(110) chalcopyrite copper indium disulfide surface, 7.8 Å thick layer / HSE03 / calculated E<sub>g</sub>: 1.55 eV [experiment: bulk CuInS2 (I-42d): band gap = 1.5 eV (optical absorption and thermoreflectance)]
HfSSe [P-3m1], two-dimensional (2D) nanosheet, number of layers: 2 / PBE0@PBE / calculated E<sub>g</sub>: 2.11 eV